{"compound": "hafnium oxide", "system": "2D sheet", "method": "r²SCAN", "CBM depth below vacuum [eV]": 2.84}
{"compound": "indium tantalate", "space_group": "Cmmm", "system": "(100) in-plane biaxial strain of -2%", "method": "PET-MAD-S 1.6 (machine-learned potential)", "energy difference ΔE with respect to the unstrained lattice [meV/atom]": 14.81, "average in-plane stress (tensile positive) [GPa]": -10.20}
{"compound": "β-tridymite silica", "system": "(0001) in-plane biaxial strain of -1%", "method": "Vashishta (force field)", "cell volume per atom [Å³/atom]": 16.9, "experiment": "unstrained SiO2 (P63/mmc): volume = 15.23 Å³/atom (diffraction)"}
{"compound": "SnCuO₂", "space_group": "P4mm", "system": "external pressure of 4 GPa", "method": "LDA", "cell volume per atom [Å³/atom]": 12.5}
{"compound": "NaBrF", "space_group": "I4/mmm", "method": "PBEsol", "remark": "doubtful", "average high-frequency dielectric constant": 2.983, "n_∞ (orientational average)": 1.727}
{"compound": "GeSi₂N₄", "space_group": "Pm", "system": "under biaxial strain of +3% in the (001) plane, other dimensions fixed", "method": "GFN1-xTB (tight binding)", "effective mass of electrons [m_e]": 0.74}
{"compound": "Ti2NbAlC2", "space_group": "P3m1", "method": "SevenNet-0 (machine-learned potential)", "cell volume per atom [Å³/atom]": 13.1}
{"compound": "InSn₃", "space_group": "Fm3̄m", "system": "uniaxial [111] strain of +0.8%", "method": "PBEsol", "mean density of states in a window of roughly ±0.2 eV centred on E_F [states/eV per atom]": 0.584, "energy difference ΔE with respect to the unstrained lattice [meV/atom]": 0.214, "applied uniaxial stress (σ > 0 for tension) [GPa]": 0.050}